Computed values

SevenNet-0 (machine-learned potential) predicts that AuBO2 (P3m1) has a mean atomic volume of 10 A^3/atom.

GW (G₀W₀@PBE) gives YLaO3 (P3m1) (uniaxial strain ∥ [0001]: +1.5%) a calculated band gap of 5.7 eV.

DFT-PBE predicts that Ni8SiGe3 (P-6m2) has a mean atomic volume of 12 A^3/atom.

HSEsol gives wurtzite CuH a calculated band gap of 1.5 eV.

DFT-PBE gives IrMoSi (F-43m) a Poisson's ratio (Hill) of 0.363, a longitudinal wave velocity of the polycrystalline aggregate of 5.420 km s⁻¹, a speed of sound (shear waves, polycrystal) of 2.514 km s⁻¹ and a Debye temperature from elastic constants of 329.6 K.

GFN1-xTB (tight binding) gives B4P2AsSb (Pmm2) a min. optical phonon freq. at Γ (imag. as negative) of 115.2 cm-1.

MACE-MPA-0 (machine-learned potential) predicts that a sheet of Ge2P2Te has a ΔEf of 0.1 eV per atom.

DFT-PBE gives cubic TiPbO3 (Pm-3m) (relaxed from Pmmm) a structural energy difference relative to the P4mm form of 41.23 meV atom⁻¹.

GFN1-xTB (tight binding) predicts that Si4Ge3Sn (Pm) (-2% biaxial strain in the (001) plane) has a calculated band gap of 0.0 eV.

DFT-r2SCAN predicts that Cr4TlLiO9 (C2/m) has a net spin moment of 0.5 μB/atom.

DFT-PBEsol gives TiSiC2 (P3m1) an effective mass of electrons of 0.65 m₀.

DFT-r2SCAN predicts that ZrAl4C4 (P-3m1) (uniaxial strain ∥ [1-100]: -1%) has an average transverse strain of 0.224 %.

HSE03 predicts that SnSi3O8 (C2) has a calculated band gap of 5.0 eV.

PET-OMat-S (machine-learned potential) predicts that TiMn5Sn2 (Amm2) (+1.5% biaxial strain in the (100) plane) has an E_strained − E_unstrained of 3.237 meV atom⁻¹ and a mean in-plane normal stress in the tension-positive convention of 2.238 GPa.

DFT-PBE gives Ru2WTi (P4/mmm) (-3% equibiaxial strain in (001)) a calculated band gap of 0.0 eV.

PET-OMat-S (machine-learned potential) predicts that Ga2TeSe (R-3m) (-1% equibiaxial strain in (11-20)) has an E_strained − E_unstrained of 0.968 meV atom⁻¹ and a mean in-plane normal stress in the tension-positive convention of -0.662 GPa.

DFT-PBEsol gives NbLi3S4 (P-43m) (+0.75% equibiaxial strain in (001)) a volumetric mass density of 1.824 g/cm^3, a mean nearest-neighbour distance of 2.361 Å, a shortest S–neighbor distance in the first coordination shell of 2.266 Å, a distance from S to its farthest first-shell neighbor of 2.524 Å and an out-of-plane strain ε⊥ for the (001) orientation of -0.068 %. When unstrained NbLi3S4 (rock salt) is measured, the density is 2.92 g/cm³ (powder, mechanochemically prepared, may contain amorphous phase, gas pycnometry).

rev-vdW-DF2 gives MgBr2 (P-3m1) a mean atomic volume of 27 A^3/atom.

PBE+U gives GaCu2ScO4 (P-3m1) (uniaxial strain ∥ [0001]: -1.6%) a calculated lowest direct bandgap of 2.000 eV.

WC predicts that ReTiSr2O6 (Fm-3m) has a net spin moment of 0.0 μB/atom.

SevenNet-0 (machine-learned potential) gives MoAs (I4_1md) a C11 of -439.8 GPa, a C12 of 797.5 GPa, a C13 of 134.8 GPa, a C33 of 159.7 GPa and a C44 of 11.65 GPa.

DFT-r2SCAN gives WAu4O4 (I4/mmm) (remark: doubtful: it includes the strain energy of another functional's geometry) a ΔEf of -0.4 eV per atom.

PET-MAD-S 1.6 (machine-learned potential) predicts that Si2GeSn (P-6m2) ((0001) plane strained biaxially by +2.4%, remaining dimensions unchanged) has an E_strained − E_unstrained of 13.28 meV atom⁻¹ and a mean in-plane normal stress in the tension-positive convention of 3.474 GPa.

DFT-HSE06 predicts that TiSn3S3Se5 (Pm) (remark: doubtful: the gap is so narrow that the bands may be crossed or inverted) has a calculated lowest direct bandgap of 0.656 eV.

MACE-MPA-0 (machine-learned potential) gives Nb6CN2 (P-3m1) a bulk elastic modulus of 241 GPa.

PET-OMAD-S (machine-learned potential) gives Os2ReYSi2 (Cmmm) (pressurized to 1.5 GPa) a mean atomic volume of 16 A^3/atom.

DFT-PBE predicts that delafossite ScCuO2 (R-3m) has a mean atomic volume of 13 A^3/atom. Measurements on it find a volume of 12.75 Å³/atom (diffraction).

DFT-PBE gives NbTa2Hf3C6 (C2/m) (-1% equibiaxial strain in (001)) a cell length a of 16.56 Å, a b lattice parameter of 3.184 Å, a unit-cell edge length c of 5.619 Å, a volumetric mass density of 12.61 g/cm^3, a mean nearest-neighbour distance of 2.249 Å and a shortest Hf–neighbor distance in the first coordination shell of 2.286 Å.

TPSS gives B2 FeCo an electronic DOS in a window of about ±0.2 eV centered on the Fermi energy of 0.660 states/eV per atom, a spin polarization near the Fermi level of -57.85 % and a maximum local spin moment of 2.770 μ_B. When it is measured, the ordered moment is 2.9 μB (for Fe, ordered alloy, neutron diffraction and magnetometer).

PW91 predicts that Ga2Ni9Nb (P4/mmm) (+2% equibiaxial strain in (001)) has a calculated band gap of 0.0 eV.

r2SCAN+rVV10 gives GaBNP (Amm2) a ΔEf of 0.1 eV per atom.

PET-MAD-S 1.6 (machine-learned potential) predicts that NiPtHf2Ge2 (P-4m2) ((001) plane strained biaxially by +2%, remaining dimensions unchanged) has a min. optical phonon freq. at Γ (imag. as negative) of 92.21 cm-1.